Calculated properties

SnS:Na ([Na] = 10^18.35 cm⁻³, growth temperature 380 °C, anion share 1) by HSE (33% exact exchange) defect energies in mass action -> log10 of the hole concentration in cm⁻³ 18.67, log₁₀ of the concentration of compensating charges in cm⁻³ 12.18, log10 dopant solubility [cm^-3] 19.37, supersaturation of the dopant -0.231 eV
lanthanum ruthenium boride (LaRuB2) (Pnma, no. 62) by GGA-PBE -> volume per atom 13.7 Å³/atom
SnS–SnSe alloy (10% SnSe) doped with Li to 10^19.42 cm⁻³, grown at 400 °C, anion share 1 and a hydrogen partial pressure of 10^−1.5 bar, with a post-growth anneal at 400 °C by r²SCAN (remark: hydrogen from H2 or its compound with the anion, whichever gives it the lower chemical potential; in holes, at the solubility limit) -> log10 of the maximum achievable doping in cm⁻³ 20.33
palladium tantalum selenide (PdTa2Se6) (C2/m, no. 12) by r²SCAN+rVV10 -> total magnetic moment per atom 0.00 Bohr magnetons per atom
lithium calcium lanthanum nitride (Li3Ca3LaN4) (Pm, no. 6) by r²SCAN -> enthalpy of formation -0.83 eV per atom
rutile FeF2 (P42/mnm, no. 136) by r²SCAN -> volume per atom 12.0 Å³/atom [experiment: volume = 12.17 Å³/atom (diffraction)]
(0001)-oriented Pb7Ge2Te10 surface (R-3m, no. 166) by r²SCAN -> workfunction 5.60 eV
barium silicide (Ba2Si) (Pnma, no. 62) by r²SCAN+rVV10 -> volume per atom 37.8 Å³/atom